DFT results

Al,Ti-codoped polar orthorhombic (Pca2_1) ZrO2 with Al on 12.5% and Ti on 6.25% of the cation sites and compensating vacancies on 3.12% of the O sites, unstressed, a single quasi-random Zr26Al4Ti2O62 supercell, uniform P reversal in which polar and spacer layers trade places; HSE06 on r²SCAN+rVV10 geometries; computed electronic band gap (at the transition state) 4.7 eV
CdTiO3 (Pna21); GGA-PBEsol (remark: this method missed its lab check); computed electronic band gap 2.4 eV [expt.: CdTiO3 (Pnma): band gap = 2.8 eV (powder, diffuse reflectance)]
monoclinic (P21/c) ZrO2 with In on 12.5% of the cation sites and Nb on 12.5% of the cation sites, stress-free, one quasi-random Zr24In4Nb4O64 cell; HSE06 on r²SCAN+rVV10 geometries (remark: not checked against measurements); computed electronic band gap (counting any defect levels) 4.4 eV
Be-substituted rocksalt MgO (1 Be_Mg per 16-f.u. cell), (001)-oriented film under +2% biaxial strain, space group Cm; r²SCAN+rVV10 (remark: not checked against measurements); computed electronic band gap 5.3 eV
tetragonal ZrO2 in P42/nmc with Y at 3.12% and Ga at 3.12% of the cation sites and O vacancies at 1.56% of the O sites for charge neutrality, zero stress, one Zr30YGaO63 special quasirandom structure (SQS); HSE06 hybrid DFT (remark: not checked against measurements); computed electronic band gap (counting any defect levels) 5.7 eV
TiO2/HfO2 superlattice (rutile phase, (110) stacking), (m, n) = (1, 3) cation planes, stress σ = 0, SG Pm; DD-PBE0 on r²SCAN+rVV10 geometries (remark: not checked against measurements); computed electronic band gap 4.4 eV
(Be, W) co-doped rutile TiO2 with 1 Be and 1 W on Ti sites in 8 formula units, most stable of the configurations tested, unstressed, P1 space group; DD-PBE0 on r²SCAN+rVV10 geometries (remark: not checked against measurements; the rutile cell is partly reconstructed); computed electronic band gap 3.7 eV
Ca-Hf co-doped wurtzite AlN with 25% Ca and 25% Hf on the cation sites, zero stress, one Al24Ca12Hf12N48 special quasirandom structure (SQS); HSE06 on r²SCAN+rVV10 geometries (remark: this method missed its lab check); computed electronic band gap (counting any defect levels) 2.7 eV
cerium-doped tetragonal-phase HfO2 (P42/nmc), doping level 12.5% of cation sites, epitaxially strained to the (111) plane of the polar phase at -2% biaxial strain, in its own lowest-energy orientation, single Hf28Ce4O64 SQS; HSE06 on r²SCAN+rVV10 geometries (remark: not checked against measurements; the tetragonal cell is distorted, and is tetragonal only on average); computed electronic band gap (counting any defect levels) 4.0 eV
0°-aligned ZrS2-on-GaSe heterobilayer in the AbbA CaB registry, stacking listed bottom to top, anions in uppercase, layers strained to a common in-plane lattice constant; DFT-LDA (remark: not checked against measurements); computed electronic band gap 0.5 eV
t-phase ZrO2 (P42/nmc) with 6.25% Ga (cation-site basis) and 1.56% compensating O vacancies (O-site basis), epitaxially strained to the (111) plane of the polar phase at -2% biaxial strain, in its own lowest-energy orientation, single Zr30Ga2O63 SQS; HSE06 on r²SCAN+rVV10 geometries (remark: not checked against measurements); computed electronic band gap (counting any defect levels) 5.5 eV
rutile SnO2 (#136); HSE06 on r²SCAN+rVV10 geometries; computed electronic band gap 2.9 eV [expt.: band gap = 3.5 eV (n-type electrode)]